DFT results

1. Tl₂CO₃ (space group P6₃/mcm): HSE06@PBE computed minimum vertical band gap 2.048 eV
2. ZrI₄ (space group P4̄3m), -2% biaxial strain in the (001) plane: mBJ (remark: doubtful) conduction-band effective mass 2.34 mₑ
3. NiCoGeSi (space group P2₁): revPBE DOS within ~0.2 eV of E_F 0.475 states/eV per atom
4. Sn₂ZrPb₃O₉ (space group P3̄m1): r2SCAN+rVV10 (remark: doubtful) harmonic mean of the directional hole effective masses 0.606 mₑ
5. B₃SbN₂As₂ (space group P3m1): PET-OMAD-S (machine-learned potential) lowest optical phonon frequency at Γ (imaginary shown as negative) 47.77 cm⁻¹
6. CsCl-type CsI: PBE conduction-band effective mass 0.29 mₑ [expt.: electron mass = 0.96 m_e (CsCl type, polaron mass)]
7. NiPd₂IrGe₂ (space group P4̄m2): WC (remark: doubtful: it includes the strain energy of another functional's geometry) formation energy from the elements -0.4 eV atom⁻¹
8. double perovskite NbYBa₂O₆: GW (G0W0 from PBE) computed minimum vertical band gap 4.487 eV [expt.: band gap = 3.8 eV (powder, diffuse reflectance)]
9. Al₂YLaO₆ (space group I4̄2m), -4.5% uniaxial strain along [001]: PBEsol (remark: doubtful) harmonic mean of the directional hole effective masses 1.879 mₑ
10. Mo₂W₂SeS₇ (space group Cm): r2SCAN+rVV10 (remark: doubtful: it includes the strain energy of another functional's geometry) formation energy from the elements -1.0 eV atom⁻¹
11. SnMgO₃ (space group Pnma): GLLB-SC (remark: doubtful) harmonic mean of the directional hole effective masses 2.133 mₑ
12. InAl3N4 (space group P3m1): PBE conduction-band effective mass 0.26 mₑ
13. NbC (space group P6̄m2): PET-OMAD-S (machine-learned potential) lowest optical phonon frequency at Γ (imaginary shown as negative) 440.0 cm⁻¹
14. MoWGeSi₃ (space group P4mm), +1% biaxial strain in the (001) plane: r²SCAN perpendicular strain ε_⊥ along the (001) normal -0.351 %
15. Mo₃W₂NbC₆ (space group P3m1): LDA (VWN) DOS within ~0.4 eV of E_F 0.291 states/eV per atom
16. GaSe (space group C2/m): rev-vdW-DF2 average volume per atom 25 Å^3/atom [expt.: GaSe (P63/mmc): volume = 24.13 Å³/atom (diffraction)]
17. NbVO₄ (space group I4̄m2), spins alternating (001) planes: PBE+rVV10L net magnetization 0.0 μB/atom
18. GaAl3O6 (space group R3), +2.25% shear strain between [1-100] and [11-20]: HSE06 computed band gap 6.4 eV [expt.: GaAl3O6 (alloy, R-3c): band gap = 7.88 eV (film, XPS energy-loss onset)]
19. Ti₆CN₅ (space group C2/m), +0.75% biaxial strain in the (100) plane: r²SCAN maximum distance from N to its first-shell neighbors 2.188 Å, perpendicular strain ε_⊥ along the (100) normal -0.439 %
20. NbAlBa₂O₆ (space group Fm3̄m): r2SCAN+rVV10 average volume per atom 13 Å^3/atom
21. Al4Te2SeS (space group P3m1): PET-OMat-S+D3(BJ) (machine-learned potential) formation energy from the elements -0.5 eV atom⁻¹
22. Mn₂PCl (space group P3m1), no spin: LDA (remark: doubtful: it includes the strain energy of another functional's geometry) ΔE vs. FM start -262.4 meV per Mn atom
23. cubic AlN (space group F4̄3m), +1.5% uniaxial strain along [111]: PBE+D4 strain energy E_s 3.029 meV/atom, applied uniaxial stress (σ > 0 for tension) 6.328 GPa
24. AlCaLiP₂ (space group Pmmm), -2.25% biaxial strain in the (001) plane: r²SCAN computed band gap 0.0 eV
25. ScSbSeTe₂, nanosheet: PBE mean distance to the closest neighbouring atom 2.807 Å, thickness excluding van der Waals radii 6.998 Å, a 4.095 Å, unit cell dimension b 7.333 Å, average Sc-site bond length (6 nearest neighbors) 2.890 Å
26. Sn₂CaSrO₆ (space group P4/mmm): PBE (remark: doubtful) harmonic mean of the directional hole effective masses 1.044 mₑ
27. Hf4ZrNbN6 (space group P3m1), -3% biaxial strain in the (0001) plane: PET-OMat-S (machine-learned potential) average volume per atom 11 Å^3/atom
28. PdFe₄ (space group R3̄m): r²SCAN (remark: doubtful: it includes the strain energy of another functional's geometry) formation energy from the elements 0.0 eV atom⁻¹
29. SnGeSeTe (space group R3m), +3% uniaxial strain along [0001]: vdW-DF-cx average volume per atom 27 Å^3/atom
30. Pd4GeSi3 (space group Pm), -2% biaxial strain in the (010) plane: PBE average volume per atom 15 Å^3/atom
31. ZnCdTe₂ (space group R3m): r²SCAN formation energy from the elements -0.5 eV atom⁻¹
32. Mo₄SSe₅Te₂ (space group P3m1), P3m1 order with 12% unlike pairs: PBEsol computed band gap 0.3 eV